When IrAl2 [Fm-3m, No. 225] is calculated with WC, the V/N is 17 Å^3/atom.

When ordered Hf0.5Ti0.5O2 [P2_1, No. 4] (+3% strain applied along the [001] axis) is calculated with PET-OMat-S (machine-learned potential), the V/N is 11 Å^3/atom.

We ran DFT (PBEsol) on ZrTiSi4 [C2/m] (-0.8% biaxial strain in the (100) plane) and found that its V/N is 15 Å^3/atom.

When tausonite (strontium titanate) is calculated with DFT-LDA, the V/N is 12 Å^3/atom. Measurements on SrTiO3 (Pm-3m) find a volume of 11.91 Å³/atom (diffraction).

When SrZrC4 [C2/m, No. 12] is calculated with DFT (PBE), the V/N is 14 Å^3/atom.

When Sr2InVS6 [Pmm2] is calculated with PET-OMAD-S (machine-learned potential), the V/N is 24 Å^3/atom.

When Au3Si [Fm-3m] is calculated with DFT (PBEsol), the V/N is 17 Å^3/atom.

When Hf2TaC3 [I4/mmm] is calculated with WC, the V/N is 12 Å^3/atom.

When InGa2Al3As6 [Cm] (-1% biaxial strain in the (001) plane) is calculated with DFT (PBEsol), the V/N is 23 Å^3/atom.

When CoNiC2 [P4/mmm, No. 123] is calculated with DFT-LDA, the V/N is 7 Å^3/atom.

When ordered CoGe0.5Si0.5 [P2_1, No. 4] (+4.5% strain applied along the [100] axis) is calculated with DFT (PBE), the V/N is 12 Å^3/atom.

We ran DFT (PBE) on ordered Mg0.75Cd0.25O [Pm-3m, No. 221] (+2% (001) biaxial strain) and found that its V/N is 11 Å^3/atom.

We ran PET-OMAD-S (machine-learned potential) on Ir7Pt [Cmmm, No. 65] (-2.4% (010) biaxial strain) and found that its V/N is 14 Å^3/atom.

When CSi5 [P-6m2, No. 187] (-0.5% (0001) biaxial strain) is calculated with Tersoff (force field), the V/N is 16 Å^3/atom.

When TiNbN2 [I4_1/amd, No. 141] is calculated with DFT (r2SCAN), the V/N is 10 Å^3/atom.

We ran PET-OMAD-S (machine-learned potential) on Pt2Bi [P4/nmm] (+1% biaxial strain in the (100) plane) and found that its V/N is 19 Å^3/atom.